Simulation summary

- HgCdSe2 (P3m1), (11-20) surface, 6.6 Å film: HSEsol E_vac − E_CBM 4.26 eV
- ordered Cd0.5Zn0.5O (Pmc2_1, orthorhombic), (010) surface plane, t_film = 18.0 Å: DFT (PBEsol) E_vac − E_CBM 5.32 eV
- ordered GeAs0.5P0.5 (Cm, monoclinic), 2D sheet, 1L nanosheet: r2SCAN+D3(BJ) E_vac − E_CBM 3.79 eV
- ferroelectric orthorhombic HfO2, (100) surface plane, t_film = 5.2 Å: r2SCAN meta-GGA E_vac − E_CBM 3.12 eV; vs experimental value: HfO2 (phase not stated): electron affinity = 2.5 eV
- ordered Sn0.75Ge0.25SSe, 2D sheet: DFT (PBE) (remark: doubtful) E_vac − E_CBM 5.58 eV
- CdSe, (10-10) film, about 8 Å thick, with Te for the outermost Se: SCAN E_vac − E_CBM 4.06 eV
- CaCuP (P63/mmc), (11-20) surface, 6.1 Å film: rev-vdW-DF2 E_vac − E_CBM 3.90 eV
- chalcopyrite MgSnAs2 (I-42d, tetragonal), (110) surface plane, t_film = 6.5 Å: HSE06@PBE E_vac − E_CBM 4.47 eV
- Pb3Cd2Se5 (C2/m, monoclinic), (010) surface plane, t_film = 6.0 Å: r2SCAN meta-GGA E_vac − E_CBM 3.38 eV
- Zn2GeS4 (I-42m, tetragonal), (101) surface plane, t_film = 14.0 Å: DFT-LDA E_vac − E_CBM 4.01 eV
- ordered Sc0.4In0.4Al0.2N (Imm2, orthorhombic), (010) surface plane, t_film = 6.9 Å: AM05 E_vac − E_CBM 3.13 eV
- ordered W0.5Mo0.5O3 (Pmc2_1, orthorhombic), 2D sheet, 2-layer stack: DFT-LDA (remark: doubtful) E_vac − E_CBM 8.47 eV
- Al2O3 (R3m, rhombohedral), (11-20) surface plane, t_film = 6.0 Å: SCAN E_vac − E_CBM 2.19 eV; vs experimental value: Al2O3 (phase not stated): electron affinity = 1.92 eV
- 2H-MoTe2 (P6_3/mmc, hexagonal), 2D sheet, 2-layer stack: HSE03 E_vac − E_CBM 3.74 eV; vs experimental value: MoTe2 (P63/mmc): electron affinity = 4.14 eV (film, 5.6 nm, UPS valence edge combined with the Tauc gap)
- ordered HgS0.5Se0.5 (Pmc2_1, orthorhombic), (110) surface plane, t_film = 11.0 Å: revPBE E_vac − E_CBM 4.74 eV
- cubic AlAs, (110) surface plane, t_film = 8.1 Å: PBE+D3(BJ) E_vac − E_CBM 4.24 eV; vs experimental value: AlAs (F-43m): electron affinity = 3.5 eV (300 K)
- rock-salt NaF (Fm-3m), (001) surface, 11.7 Å film: PW91 E_vac − E_CBM 1.19 eV
- hexagonal CdTe, (10-10) surface plane, t_film = 8.1 Å: HSE06@PBE E_vac − E_CBM 3.77 eV; vs experimental value: CdTe (zinc blende, F-43m): electron affinity = 4.28 eV (300 K)
- Ga2AlP2As (Imm2, orthorhombic), (010) surface plane, t_film = 5.9 Å: DFT (PBE) E_vac − E_CBM 5.13 eV
- Bi3SbSeTe5 (Cm, monoclinic), (010) surface plane, t_film = 4.3 Å: PBE+D3 E_vac − E_CBM 3.50 eV
- Zn2NCl (Pna21), (010) surface, 10.9 Å film: DFT (PBE) E_vac − E_CBM 4.09 eV
- SrMg2N2 (P-3m1, trigonal), (11-20) surface plane, t_film = 5.5 Å: PBE+D3(BJ) E_vac − E_CBM 2.63 eV
- NaNbO3 (R3c, rhombohedral), (11-20) surface plane, t_film = 8.1 Å: DFT-LDA E_vac − E_CBM 4.64 eV
- ferroelectric LiNbO3 (R3c, rhombohedral), (11-20) surface plane, t_film = 7.7 Å: r2SCAN meta-GGA E_vac − E_CBM 4.19 eV; vs experimental value: LiNbO3 (R3c): electron affinity = 1.5 eV